Experiment gives BaIrO3 (3C) a Debye temperature of 335 K (calorimetric, low-temperature specific heat). At the BEEF-vdW level, BaIrO3 in Pm-3m shows a longitudinal speed of sound of 5.06 km/s, a transverse speed of sound of 2.58 km/s and a Debye temperature of 360 K.
Experiment gives Li2In2SiSe6 (Cc) a = 12.621, b = 7.379, c = 12.58 Å (single crystal, 296 K, single-crystal diffraction, on the paper's own axes). At the RPBE level, Li2In2SiSe6 in Cc shows a lattice constant a of 13.097 Å, a lattice constant b of 7.714 Å, a lattice constant c of 13.041 Å and a cell angle β of 109.42 degrees.
According to PBE+D3, Fe3C-type Pd3Si has a volume of 14.3 Å³/atom.
According to r2SCAN+D4, 2H-MoSe2 has a volume of 21.1 Å³/atom.
According to r2SCANh, Cu3CdTi4O12 in Im-3 has a calculated band gap of 2.59 eV.
In experiments on PbTe (Fm-3m), the electronic permittivity is 32.8 (low temperature). At the r2SCAN+rVV10 with independent particles and r2SCAN+rVV10's gap level, rock-salt PbTe in #225 (on the r2SCAN+rVV10 structure) shows an electronic permittivity of 23.2.
In experiments on GeO2 (P42/mnm), the C33 is 599.4 GPa (single crystal, ultrasonics), the C44 is 161.5 GPa (single crystal, ultrasonics) and the C66 is 258.4 GPa (single crystal, ultrasonics). At the PBE level, rutile GeO2 in P42/mnm shows an elastic constant C33 of 502 GPa, an elastic constant C44 of 130 GPa and an elastic constant C66 of 224 GPa.
In the lab, OsSi (P213) shows a formation enthalpy of -65.2 kJ/mol (298 K). At the HSEsol level, B20 OsSi shows a formation energy of -0.55 eV/atom.
When Tl (P63/mmc) is measured, a = 3.45, c = 5.52 Å (α, hexagonal). According to optB88-vdW, Tl in #194 has a lattice constant a of 3.561 Å and a lattice constant c of 5.604 Å.
Experimentally, SrAl2O4 (P21) has a = 8.447, b = 8.816, c = 5.163 Å (diffraction, on the paper's own axes). According to revPBE, monoclinic SrAl2O4 has a lattice constant a of 5.246 Å, a lattice constant b of 9.000 Å, a lattice constant c of 8.629 Å and a cell angle β of 93.53 degrees.
When Ba2 O8 V2 Zn1 (P21/c) is measured, the volume is 15.12 Å³/atom (diffraction). At the r2SCAN+D4 level, Ba2 O8 V2 Zn1 in #14 shows a volume of 15.1 Å³/atom.
In experiments on Al14 Ca12 O33 (I-43d), the optical gap is 5.0 eV (approximate value, undoped insulating). At the MS2 level, Al14 Ca12 O33 in #82 shows a calculated band gap of 2.08 eV.
In experiments on SrPbO3 (Pnma), the formation enthalpy is -949.4 kJ/mol, or -1.968 eV/atom (powder, 298.15 K, isoperibol solution calorimetry in 6M HCl). At the r2SCAN+D3 level, orthorhombic SrPbO3 in Pnma shows a formation energy of -1.99 eV/atom.
At the revPBE+D3 level, σ-Ta2Al shows a volume of 16.5 Å³/atom.
When Be2 C1 (Fm-3m) is measured, the Young's modulus is 310 GPa (fibre or wire, along its axis) and the Poisson's ratio is 0.1. At the LDA level, Be2 C1 in #225 shows an isotropic shear modulus of 250 GPa, an isotropic Young's modulus of 542 GPa, an isotropic Poisson's ratio of 0.0835, an elastic constant C11 of 608 GPa, an elastic constant C12 of 21.7 GPa and an elastic constant C13 of 21.7 GPa.
When KOs2O6 (Fd-3m) is measured, the volume is 14.25 Å³/atom (diffraction). At the r2SCAN level, KOs2O6 in Fd-3m shows a volume of 14.3 Å³/atom.
As measured, PbWO4 (I41/a) has an optical gap of 4.3 eV (exciton peak from polarized reflectivity). At the HSE06, corrected for spin-orbit coupling level, stolzite (PbWO4) shows a calculated least direct gap of 4.41 eV.
According to PBE, LaNiO2 in P4/mmm has an isotropic shear modulus of 62.2 GPa, an isotropic Young's modulus of 164 GPa, an isotropic Poisson's ratio of 0.314, an elastic constant C11 of 283 GPa, an elastic constant C12 of 129 GPa and an elastic constant C13 of 68.7 GPa.
In the lab, Na2 O7 W2 (Cmce) shows a volume of 14.36 Å³/atom (diffraction). At the PBE level, Na2 O7 W2 in #64 shows a volume of 15.1 Å³/atom.
When Ca1 O3 Sn1 (Pnma) is measured, the bulk modulus is 162.6 GPa (single crystal, single-crystal X-ray diffraction under pressure). At the r2SCAN+rVV10 level, Ca1 O3 Sn1 in #62 shows a bulk modulus of 170 GPa.
According to G0W0 from r2SCAN+U, calcite-type FeBO3 (on the r2SCAN+U structure) has a calculated band gap of 4.26 eV.
According to HSEsol, Na2 O7 Ti3 in #11 (remark: the highest polar mode's) has a TO phonon at Γ of 947 cm⁻¹.
Measurements on YB2 (P6/mmm) find a = 3.304, c = 3.843 Å (polycrystal, X-ray diffraction). According to PBEsol, AlB2-type YB2 in P6/mmm has a lattice constant c of 3.826 Å.
According to B3LYP, BaNiF4 in Cmc21 has a calculated least direct gap of 5.90 eV.